Computed values

formula & symmetry & case & functional & V/N [A^3/atom] & measured \\
\hline
δ-AuSn & P6$_3$/mmc & uniaxial [1$\bar{1}$00] strain of -1% & PET-OMAD-S (machine-learned potential) & 22.4 & unstrained AuSn (P63/mmc): volume = 22.35 Å³/atom (diffraction) \\